Calculated properties

According to r²SCAN+rVV10 shifted to the HSE06 gap, monoclinic C₁₀H₁₂N₂O₆SZn (C2/c) has a long-wavelength refractive index of 1.76, an electronic contribution to the dielectric constant of 3.08, a real refractive index (589 nm) of 1.81, a birefringence in the long-wavelength limit of 0.354, a Δn at 589 nm of 0.433 and a νd of 18.
At the r²SCAN+rVV10 shifted to the HSE06 gap level, TaICl3 (Immm) shows a long-wavelength refractive index of 2.25, an electronic contribution to the dielectric constant of 5.08, a real refractive index (589 nm) of 2.46, a birefringence in the long-wavelength limit of 0.281, a Δn at 589 nm of 0.351 and a photon energy hν at the 1 per micron onset of direct absorption of 2.17 eV.
According to r²SCAN shifted to the HSE06 gap, monoclinic Ca₄SmO₁₀B₃ (Cm) has a long-wavelength refractive index of 1.72, an electronic contribution to the dielectric constant of 2.94, a real refractive index (589 nm) of 1.73, a birefringence in the long-wavelength limit of 0.028, a Δn at 589 nm of 0.029 and a νd of 58.
In the lab, CdSe0.75S0.25 (alloy, P63mc) shows a refractive index of 2.38 (film, transmission). At the r²SCAN+rVV10 shifted to the HSE06 gap level, orthorhombic Cd₄Se₃S (Pmn2₁) shows a long-wavelength refractive index of 2.42, an electronic contribution to the dielectric constant of 5.87, a real refractive index (589 nm) of 2.65, a birefringence in the long-wavelength limit of 0.011, a Δn at 589 nm of 0.038 and a photon energy hν at the 1 per micron onset of direct absorption of 1.76 eV.
According to r²SCAN shifted to the HSE06 gap + spin-orbit coupling, monoclinic BiYO₂Se (P2₁/m) has a long-wavelength refractive index of 2.60, an electronic contribution to the dielectric constant of 6.77, a real refractive index (589 nm) of 2.84, a birefringence in the long-wavelength limit of 0.159, a Δn at 589 nm of 0.215 and a photon energy hν at the 1 per micron onset of direct absorption of 2.78 eV.
At the r²SCAN+U shifted to the HSE06 gap level, YCrF6 (Fm-3m) shows a long-wavelength refractive index of 1.42, an electronic contribution to the dielectric constant of 2.02, a real refractive index (589 nm) of 1.43, a νd of 74, a photon energy hν at the 1 per micron onset of direct absorption of 6.91 eV and a calculated energy difference ΔE (absorption onset minus band gap) of 1.15 eV.
According to r²SCAN+rVV10 shifted to the HSE06 gap, trigonal MoW₃Te₆Se₂ (P3m1) has a long-wavelength refractive index of 3.79, an electronic contribution to the dielectric constant of 14.4, a real refractive index (589 nm) of 4.48, a birefringence in the long-wavelength limit of 0.771, a Δn at 589 nm of 1.037 and a photon energy hν at the 1 per micron onset of direct absorption of 1.39 eV.
As measured, Na2CO3 (C2/m) has a refractive index of 1.535 (powder). At the r²SCAN shifted to the HSE06 gap level, natrite (Na₂CO₃) shows a long-wavelength refractive index of 1.52, an electronic contribution to the dielectric constant of 2.32, a real refractive index (589 nm) of 1.54, a birefringence in the long-wavelength limit of 0.158, a Δn at 589 nm of 0.166 and a νd of 64.
According to r²SCAN+rVV10 shifted to the HSE06 gap, monoclinic TbLa₂K₃Se₆ (C2/m) has a long-wavelength refractive index of 2.26, an electronic contribution to the dielectric constant of 5.09, a real refractive index (589 nm) of 2.40, a birefringence in the long-wavelength limit of 0.129, a Δn at 589 nm of 0.173 and a νd of 11.
At the r²SCAN+rVV10 shifted to the HSE06 gap level, monoclinic Ga₂InTlI₄ (P2/m) shows a long-wavelength refractive index of 2.70, an electronic contribution to the dielectric constant of 7.29, a real refractive index (589 nm) of 3.12, a birefringence in the long-wavelength limit of 0.023, a Δn at 589 nm of 0.028 and a photon energy hν at the 1 per micron onset of direct absorption of 1.92 eV.
According to r²SCAN shifted to the HSE06 gap, orthorhombic Hf₂ZnSrN₄ (Cmcm) has a long-wavelength refractive index of 2.68, an electronic contribution to the dielectric constant of 7.16, a real refractive index (589 nm) of 2.97, a birefringence in the long-wavelength limit of 0.139, a Δn at 589 nm of 0.373 and a photon energy hν at the 1 per micron onset of direct absorption of 2.10 eV.
According to r²SCAN+rVV10 shifted to the HSE06 gap, monoclinic C₁₄H₁₉N₃ (P2₁) has a long-wavelength refractive index of 1.69, an electronic contribution to the dielectric constant of 2.85, a real refractive index (589 nm) of 1.72, a birefringence in the long-wavelength limit of 0.089, a Δn at 589 nm of 0.097 and a νd of 35.
At the r²SCAN+U shifted to the HSE06 gap level, hexagonal Ni₂SrBaO₆ (P6̄m2) shows a long-wavelength refractive index of 2.37, an electronic contribution to the dielectric constant of 5.60, a real refractive index (589 nm) of 2.54, a birefringence in the long-wavelength limit of 0.262, a Δn at 589 nm of 0.320 and a νd of 9.6.
At the r²SCAN+U shifted to the HSE06 gap level, monoclinic Co₂OF₃ (C2/m) shows a long-wavelength refractive index of 2.02, an electronic contribution to the dielectric constant of 4.09, a real refractive index (589 nm) of 2.47, a birefringence in the long-wavelength limit of 0.145, a Δn at 589 nm of 0.516 and a photon energy hν at the 1 per micron onset of direct absorption of 2.16 eV.
At the r²SCAN+rVV10 shifted to the HSE06 gap level, tetragonal ThRb₂Br₅Cl (I4mm) shows a long-wavelength refractive index of 1.78, an electronic contribution to the dielectric constant of 3.17, a real refractive index (589 nm) of 1.82, a birefringence in the long-wavelength limit of 0.013, a Δn at 589 nm of 0.015 and a νd of 31.
According to r²SCAN+U shifted to the HSE06 gap, orthorhombic Fe₂OF₃ (Amm2) has a long-wavelength refractive index of 1.81, an electronic contribution to the dielectric constant of 3.26, a real refractive index (589 nm) of 1.88, a birefringence in the long-wavelength limit of 0.207, a Δn at 589 nm of 0.273 and a photon energy hν at the 1 per micron onset of direct absorption of 3.21 eV.